| compound | space group | experiment | theory | remark | highest zone-center phonon [cm⁻¹] |
|---|---|---|---|---|---|
| Li3YSc2S3Te3 | P31m | - | GGA-PBEsol | without LO-TO splitting | 389 |
| AgCN | P6mm | AgCN (R3m): highest zone-centre phonon 2164 cm⁻¹ (powder, infrared spectroscopy) | SevenNet-l3i5+D3(BJ) (machine-learned potential) | without LO-TO splitting | 2305 |